Q: What does AM05 give for Ge2BiSb3Te8 (space group #8) (remark: doubtful: it includes the strain energy of another functional's geometry)?
A: The formation energy from the elements is -0.02 eV atom⁻¹.

Task: estimate the PBE result for MoPtTe4 (space group #187) (ε_biax = +2% in the (0001) plane, all other strains zero).
Answer: near-Fermi-level density of states (DOS, window half-width ≈ 0.2 eV) 0.531 states/eV per atom

Q: What does r²SCAN give for Ni3CoFe2Mn2 (space group #99) (at 20 GPa) (remark: doubtful)?
A: The magnetic moment per atom is 1.92 μ_B/atom.

Task: estimate the vdW-DF-cx result for ordered TiTa0.5Nb0.5N2 (space group #10) (at 12 GPa).
Answer: near-Fermi-level density of states (DOS, window half-width ≈ 0.2 eV) 0.400 states/eV per atom

Task: estimate the PBEsol result for ordered Ga0.25In0.75Sb (space group #38) (+1.2% strain applied along the [010] axis).
Answer: elastic strain energy 0.873 meV atom⁻¹ and axial stress under uniaxial loading (tensile positive) 0.719 GPa

Task: estimate the PBEsol result for VNaO2 (space group #12).
Answer: ⟨d_NN⟩ (V site, 6-fold coordination) 2.022 angstrom

Task: estimate the PBEsol result for TiSi2C3 (space group #156) (-3% biaxial strain parallel to (0001)).
Answer: calculated minimum direct band gap 0.996 eV

Task: estimate the CHGNet 0.3.0 (machine-learned potential) result for ordered Sn0.5Ge0.5O2 (space group #65) (ε = +1.5% along [100], all other strain components zero).
Answer: lowest optical-branch frequency at the BZ center (negative for an imaginary mode) 110.5 1/cm

Task: estimate the PBE result for RuWNb2O8 (space group #35).
Answer: cell length a 6.903 angstrom, unit-cell edge length b 6.956 angstrom, cell length c 5.756 angstrom, ρ_calc 7.194 g/cm³, average nearest-neighbor distance 1.999 angstrom and distance from ruthenium to the closest atom in its first coordination shell 1.988 angstrom

Q: What does rev-vdW-DF2 give for MgGeO2 (space group #36) (ε = +1.5% along [010], all other strain components zero)?
A: The electron effective mass is 0.42 m0.

Q: What does PET-OMAD-S+D3(BJ) (machine-learned potential) give for ZnGeN2 (zinc germanium nitride) (space group #160)?
A: The formation energy from the elements is -0.21 eV atom⁻¹.

Task: estimate the LDA result for zinc-blende cadmium(II) sulfide (space group #216).
Answer: calculated bandgap 0.78 eV
When it is measured, the band gap is 2.42 eV (sphalerite, 298 K).

Q: What does PBEsol give for NiAu3 (space group #221) (at the lattice parameters of Pt3Ni)?
A: The average v_F is 6.172 10⁵ m/s and the max. atomic spin moment m_s is 0.000 Bohr magnetons.

Q: What does LAK give for TiVCN (space group #123) (remark: doubtful: it includes the strain energy of another functional's geometry)?
A: The formation energy from the elements is -1.03 eV atom⁻¹.

Task: estimate the LDA result for Al2PAs (space group P-4m2).
Answer: calculated bandgap 1.24 eV

Task: estimate the HSE06@PBE result for Si3Ge2Sn (space group #44) (-1% biaxial strain parallel to (001)).
Answer: calculated minimum direct band gap 0.826 eV

Task: estimate the PET-MAD-S 1.6 (machine-learned potential) result for MoP (molybdenum phosphide) (space group #187) (ε_biax = +3.6% in the (0001) plane, all other strains zero).
Answer: elastic strain energy 46.89 meV atom⁻¹ and mean in-plane stress σ_∥ (positive = tensile) 13.75 GPa

Q: What does PET-MAD-S 1.6 (machine-learned potential) give for HfSnGeSi3N8 (space group Pm) (at 3 GPa)?
A: The average volume per atom is 12.3 Å^3/atom.

Task: estimate the PBE result for a 2D slab of ordered GeS0.5Se0.5 (isotropic in-plane strain of +0.5%) (remark: doubtful: it relaxed to a cell whose proportions differ from the given one's by over 8%).
Answer: elastic strain energy 0.314 meV atom⁻¹ and average in-plane stress σ_2D (+ tensile, − compressive) 0.234 N/m

Q: What does LAK give for ordered Sn0.5Si0.5O2 (space group #216)?
A: The average volume per atom is 22.4 Å^3/atom.

Task: estimate the PBE result for CoMoSi (space group #216) (ε_biax = -3% in the (001) plane, all other strains zero).
Answer: calculated bandgap 0.00 eV

Q: What does SCAN give for GaTlSeTe (space group #99) (remark: doubtful: it includes the strain energy of another functional's geometry)?
A: The formation energy from the elements is -0.06 eV atom⁻¹.

Task: estimate the PBE+U result for Ba2CuNi2O5 (space group Cmmm).
Answer: formation energy from the elements -1.76 eV atom⁻¹

Q: What does PBE give for YLaZnO4 (space group #107)?
A: The electron effective mass is 0.59 m0.

Q: What does GW (G0W0@PBE) give for tetragonal barium titanium oxide (+0.75% biaxial strain parallel to (100))?
A: The calculated minimum direct band gap is 3.722 eV.
As measured, unstrained BaTiO3 (tetragonal, P4mm) has a smallest direct gap of 3.05 eV (single crystal, 298 K, from k^2 extrapolation, optical absorption edge).

Task: estimate the HSE06@PBE result for IrLiCs2C6N6 (space group #225) (+1.2% biaxial strain parallel to (001)).
Answer: calculated bandgap 6.58 eV

Task: estimate the PBE result for TlAgSe (space group #62).
Answer: average volume per atom 25.4 Å^3/atom
When it is measured, the volume is 25.11 Å³/atom (diffraction).

Q: What does PBEsol give for GeTi3O8 (space group #149) (-4.5% strain applied along the [0001] axis) (remark: doubtful)?
A: The m_h* (harmonic average over directions) is 2.631 m0.

Q: What does PBE0@PBE give for TaBiBa2O6 (space group #25)?
A: The calculated bandgap is 3.57 eV.
Experimentally, TaBiBa2O6 (R-3) has a band gap of 3.2 eV (film, 40 nm, optical absorption).

Q: What does PBE give for ordered Na0.5Li0.5NbO3 (space group #146) (shear strain of +1.5% between the [0001] and [1-100] directions)?
A: The electron effective mass is 1.20 m0.

Q: What does PBE give for NiSi (nickel monosilicide) (space group #59) (+1.5% biaxial strain parallel to (001))?
A: The lowest optical-branch frequency at the BZ center (negative for an imaginary mode) is 167.3 1/cm.

Q: What does PBE give for wurtzite gallium(III) nitride (at 4 GPa)?
A: The calculated bandgap is 2.06 eV.
When GaN (hexagonal, P63mc) at ambient pressure is measured, the band gap is 3.4 eV.